r²SCAN gives NbVNi₈ in Pmmm a DOS near E_F (about ±0.2 eV) of 1.407 states/eV per atom.

LDA predicts that SbBSe in R-3m ((0001) plane strained biaxially by +1.5%) has a DOS near E_F (about ±0.2 eV) of 0.143 states/eV per atom.

LDA predicts that KRhF₆ in R-3 ((10-10) plane strained biaxially by +2%) has a DOS near E_F (about ±0.2 eV) of 0.807 states/eV per atom, a spin polarization near E_F of -99.70 % and a largest single-site spin moment (m_max) of 1.164 Bohr magnetons.

GGA-PBEsol predicts that Nb3Ru4Sn in R-3m (remark: doubtful: the average over energy may be far from the value at the Fermi level itself, and can even change the other way) has a DOS near E_F (about ±0.2 eV) of 1.210 states/eV per atom.

GGA-PBEsol predicts that Ti₄MoAl₃ in P4/mmm has a DOS near E_F (about ±0.2 eV) of 0.793 states/eV per atom.

r2SCAN+rVV10 predicts that WPt₂Se₃Te₃ in Cm (at 4 GPa) has a DOS near E_F (about ±0.2 eV) of 0.591 states/eV per atom, an isotropic shear modulus μ (Hill approximation) of 30.51 GPa, a Young's modulus E in the Hill approximation of 80.55 GPa and a Poisson's ratio (Voigt–Reuss–Hill average) of 0.320.

MS-PBEl predicts that ordered Zr₀.₅Ti₁.₅Ge in Fmm2 has a DOS near E_F (about ±0.2 eV) of 0.516 states/eV per atom.

r2SCAN+D3(BJ)-ATM gives Al₃Mo₂Cu in P4/mmm ((001) plane strained biaxially by +2%) a DOS near E_F (about ±0.2 eV) of 0.522 states/eV per atom, an E(ε) − E(0) of 9.673 meV per atom and an avg. in-plane stress (+ = tension) of 5.078 GPa.

GGA-PBEsol gives Au₃AgSn₃ in Cm (+1% (100) biaxial strain, out-of-plane dimension fixed) a DOS near E_F (about ±0.2 eV) of 0.371 states/eV per atom, an E(ε) − E(0) of 2.241 meV per atom and an avg. in-plane stress (+ = tension) of 1.789 GPa.

vdW-DF-cx gives 1T-MnTe2 in P-3m1 a DOS near E_F (about ±0.2 eV) of 0.525 states/eV per atom, a Fermi velocity averaged over the Fermi surface of 4.857 10⁵ m/s, a spin polarization near E_F of 36.93 %, an isotropic shear modulus μ (Hill approximation) of 17.12 GPa, a Young's modulus E in the Hill approximation of 45.14 GPa and an elastic constant C11 of 73.70 GPa.

GGA-PBEsol gives Ru₃Cu₂Co₂ in C2/m a DOS near E_F (about ±0.2 eV) of 1.124 states/eV per atom, a spin polarization near E_F of -16.00 % and a largest single-site spin moment (m_max) of 1.244 Bohr magnetons.

MS2 gives Ag₃Al₅ in Pmmm a DOS near E_F (about ±0.2 eV) of 0.323 states/eV per atom.

PBEsol+SOC gives UPb in Pm-3m a DOS near E_F (about ±0.2 eV) of 2.836 states/eV per atom, a largest single-site spin moment (m_max) of 2.476 Bohr magnetons and a largest absolute orbital contribution to an atom's magnetic moment of 2.530 Bohr magnetons.

rMS-RPBEl predicts that FeCo7 in Pmmm has a DOS near E_F (about ±0.2 eV) of 0.632 states/eV per atom, a spin polarization near E_F of -55.22 % and a largest single-site spin moment (m_max) of 2.737 Bohr magnetons.

r2SCAN+rVV10 gives ordered Sn₀.₅Si₀.₅C in R3m a DOS near E_F (about ±0.2 eV) of 0.209 states/eV per atom.

TASK predicts that CrMo7 in P4/mmm has a DOS near E_F (about ±0.2 eV) of 0.518 states/eV per atom.

SG4 predicts that CaYPd₄Si₂P₂ in P4mm (uniaxially strained by +3% along [110]) has a DOS near E_F (about ±0.2 eV) of 0.412 states/eV per atom, an E(ε) − E(0) of 4.402 meV per atom and a σ (uniaxial, tension positive) of 2.819 GPa.

TPSS gives PtAg₃ in Pm-3m (at 12 GPa) (remark: doubtful: the k-mesh, or the interpolation on it, may be too coarse) a DOS near E_F (about ±0.2 eV) of 0.298 states/eV per atom and a Fermi velocity averaged over the Fermi surface of 8.220 10⁵ m/s.

rev-vdW-DF2 predicts that VHf2SSe5 in Cm has a DOS near E_F (about ±0.2 eV) of 0.486 states/eV per atom, a spin polarization near E_F of 79.00 % and a largest single-site spin moment (m_max) of 1.157 Bohr magnetons.

r2SCAN+rVV10 predicts that α-WB in I4₁/amd has a DOS near E_F (about ±0.2 eV) of 0.276 states/eV per atom.

LDA gives Ga in Pa-3 (remark: doubtful) a DOS near E_F (about ±0.2 eV) of 0.358 states/eV per atom.

HSE predicts that Sn₂Cd₂S₃Se in P4/mmm has a DOS near E_F (about ±0.2 eV) of 0.108 states/eV per atom.

N12 gives Mn₂PtPd in Pmmm (remark: not the ground state) a DOS near E_F (about ±0.2 eV) of 0.606 states/eV per atom, a Fermi velocity averaged over the Fermi surface of 4.287 10⁵ m/s, a spin polarization near E_F of -46.04 % and a largest single-site spin moment (m_max) of 3.699 Bohr magnetons. As measured, Mn2PtPd (alloy, P4/mmm) has an ordered moment of 4.09 μB (for Mn, 296 K, neutron powder diffraction).

r²SCAN gives Ta₄VFe in C2/m (remark: doubtful) a DOS near E_F (about ±0.2 eV) of 0.842 states/eV per atom, a spin polarization near E_F of -24.68 % and a largest single-site spin moment (m_max) of 1.340 Bohr magnetons.

r2SCAN-L gives Ir3AgCu2 in P3m1 (+1% biaxial strain in the (10-10) plane) a DOS near E_F (about ±0.2 eV) of 0.843 states/eV per atom.

rSCAN predicts that AuBi in Cmmm (in the AuIn lattice) has a DOS near E_F (about ±0.2 eV) of 0.382 states/eV per atom and a Fermi velocity averaged over the Fermi surface of 12.19 10⁵ m/s.

HLE17 gives CrPt₆Bi in P4/mmm a DOS near E_F (about ±0.2 eV) of 0.990 states/eV per atom, a spin polarization near E_F of 39.42 % and a largest single-site spin moment (m_max) of 3.886 Bohr magnetons.

r2SCAN+rVV10 gives VSnS₂Se₂ in Pm ((100) plane strained biaxially by +3%) a DOS near E_F (about ±0.2 eV) of 0.457 states/eV per atom, a spin polarization near E_F of 54.30 % and a largest single-site spin moment (m_max) of 1.245 Bohr magnetons.

GGA-PBEsol predicts that Hf₂Zr₂CN₃ in R-3m has a DOS near E_F (about ±0.2 eV) of 0.291 states/eV per atom.

r²SCAN gives ZnPd2In in Fm-3m a DOS near E_F (about ±0.2 eV) of 0.348 states/eV per atom, a Fermi velocity averaged over the Fermi surface of 10.29 10⁵ m/s, an isotropic shear modulus μ (Hill approximation) of 24.02 GPa, a Young's modulus E in the Hill approximation of 68.29 GPa, an elastic constant C11 of 152.7 GPa and an elastic constant C12 of 142.0 GPa.

WC predicts that Ni2AuAgPb4 in P2/m (remark: doubtful) has a DOS near E_F (about ±0.2 eV) of 0.601 states/eV per atom.

r²SCAN gives GaB₄NP₄ in R3m a DOS near E_F (about ±0.2 eV) of 0.108 states/eV per atom.